r2SCAN+rVV10 gives InGa2AlO6 (Pna21) a formation energy from the elements of -2.36 eV atom⁻¹. r²SCAN predicts that Ba2PdO3 (Immm) has a volume per atom of 17.5 Å3/atom. Experiment gives Ba2PdO3 (Immm) a volume of 17.39 Å³/atom (diffraction). an estimate of Ce³⁺'s light (PBEsol ΔSCF and a learned potential's force constants) gives NaLa2Al3Hf2O12 (I41/acd) an estimated Ce³⁺ Stokes shift of 0.23 eV and an estimated spectral width of each of the two luminescence bands of trivalent cerium at 300 K of 208 meV. HSE predicts that HgZn3Te4 (I-42m) has a computed smallest direct band-gap energy Eg,dir of 1.56 eV and a computed band gap with SOC of 1.25 eV. r2SCAN+U+rVV10 predicts that β-vanadium(V) oxide has a shear modulus G of 48 GPa and a Young's modulus of 116 GPa. r²SCAN predicts that thallium bismuth sulfide (C2/m) has a magnetic moment per atom of 0.00 μ_B/atom. r2SCAN+rVV10 gives Cd6Te5S (P3m1) an incompressibility of 45 GPa. r2SCAN+rVV10 predicts that NiCuIn3 (P3m1) has a volume per atom of 18.0 Å3/atom.